Calculated properties

Task: estimate the r2SCAN result for V6CoIr in Pm-3.
Answer: magnetization M 0.00 μB per atom

Task: estimate the r2SCAN+rVV10 result for Na$_{2}$Nb$_{2}$O$_{7}$Sr in I4/mmm.
Answer: magnetization M 0.00 μB per atom

Q: What does r2SCAN give for IrSeSn in P2$_{1}$/c?
A: The magnetization M is 0.00 μB per atom.

Q: What does r2SCAN give for Al$_{8}$Fe$_{4}$Hf in I4/mmm?
A: The magnetization M is 0.48 μB per atom.

Q: What does optB86b-vdW give for InS$_{3}$Sc in P3m1?
A: The magnetization M is 0.00 μB per atom.

Task: estimate the r2SCAN result for Mo$_{2}$Si in I4/mcm.
Answer: magnetization M 0.00 μB per atom

Q: What does r2SCAN+rVV10 give for In$_{7}$SbSe$_{20}$ in Cm?
A: The magnetization M is 0.00 μB per atom.

Q: What does r2SCAN+rVV10 give for magnesium carbodiimide (MgCN$_{2}$) in I$\bar{4}$2d?
A: The magnetization M is 0.00 μB per atom.

Q: What does r2SCAN give for Fe$_{2}$Y in P6$_{3}$/mmc?
A: The magnetization M is 1.29 μB per atom.
In experiments on Fe2Y (Fd-3m), the saturation moment per atom is 0.9667 μB (4.2 K, saturation magnetization).

Task: estimate the PBEsol result for AlGaSc$_{2}$ in Fm$\bar{3}$m.
Answer: magnetization M 0.00 μB per atom

Q: What does r2SCAN give for Cu$_{3}$GaS$_{4}$ in I$\bar{4}$2m?
A: The magnetization M is 0.00 μB per atom.

Q: What does r2SCAN give for B$_{90}$MnTa$_{44}$ in C2/m (remark: the magnetic order is undecided)?
A: The magnetization M is 0.03 μB per atom.

Q: What does r2SCAN+rVV10 give for SrMg4Ag2 in P42/mnm?
A: The magnetization M is 0.00 μB per atom.

Q: What does r2SCANh give for S$_{31}$Sn$_{16}$Te in R3m?
A: The magnetization M is 0.00 μB per atom.

Task: estimate the r2SCAN result for BPt$_{3}$Zn in R$\bar{3}$m.
Answer: magnetization M 0.00 μB per atom

Task: estimate the r2SCAN+rVV10 result for In4SnSe8 in I-4.
Answer: magnetization M 0.00 μB per atom